Simulation summary

Calculations on As1 I1 Sn2 (R-3m, no. 166) (at 6 GPa) with vdW-DF-cx yield a DOS within ~0.2 eV of EF of 0.165 states/eV per atom and an average Fermi velocity of 6.198 10⁵ m/s.
Calculations on C1 Ge2 Si1 (Cm, no. 8) with r2SCAN yield a formation enthalpy of 0.4 eV per atom.
With Vashishta (force field), we obtain for 27R-SiC (R3m) (+0.8% uniaxial strain along [11-20]) a mean atomic volume of 10 Å3/atom. In experiments on unstrained SiC (27-layer polytype, R3m), the volume is 10.34 Å³/atom (diffraction).
With PBE, we obtain for a 2D form of Mo1 Re1 S4 (+2.4% in-plane biaxial strain) an average nearest-neighbor distance ⟨dNN⟩ of 2.396 Å, a thickness t measured between outermost atomic centres of 3.137 Å, a shortest Mo–neighbor distance in the first coordination shell of 2.407 Å and a d_max from Mo to its first coordination shell of 2.475 Å.
Calculations on Pt4AuCuSn2 (Amm2) with r2SCAN yield a DOS within ~0.2 eV of EF of 0.330 states/eV per atom.
Calculations on Co1 Mn1 (P4/mmm, no. 123) (-1% biaxial strain parallel to (110)) with PBE yield a total DOS at the Fermi energy of 1.011 states/eV per atom, an average Fermi velocity of 3.857 10⁵ m/s, a degree of spin polarisation around EF of 40.93 % and a maximum local spin moment of 1.014 μB.
With PBEsol, we obtain for Cd1 Hg2 S3 (Cm, no. 8) (-3% biaxial strain parallel to (100)) an elastic strain energy of 13.60 meV atom⁻¹ and a mean in-plane stress σ∥ (positive = tensile) of -2.756 GPa.
Calculations on NiWMo2 (Cmm2) (-1.6% uniaxial strain along [100]) with PET-OMAD-S (machine-learned potential) yield an elastic strain energy of 2.472 meV atom⁻¹ and a longitudinal stress in uniaxial tension (+) or compression (−) of -3.478 GPa.
With r2SCAN+rVV10, we obtain for SnSe (P4/nmm) a mean atomic volume of 28 Å3/atom. Experiment gives SnSe (Fm-3m) a volume of 27.27 Å³/atom (diffraction).
Calculations on BN (boron nitride) (P-6m2, no. 187) (+4.5% biaxial strain parallel to (0001)) with rev-vdW-DF2 (remark: without LO-TO splitting) yield an ω_max(Γ) of 1113 1/cm. In the lab, unstrained BN (hexagonal, AA' stacking, P63/mmc) shows a highest zone-centre phonon of 1366 cm⁻¹ (Raman spectroscopy).
Calculations on PbSiGe2 (Pmm2) with WC yield a DOS within ~0.2 eV of EF of 0.084 states/eV per atom.
With PET-OMat-S (machine-learned potential), we obtain for Al3 As7 Ga4 (R3m, no. 160) a wavenumber of the lowest-lying optical phonon at the Brillouin zone centre (negative if imaginary) of 34.01 1/cm.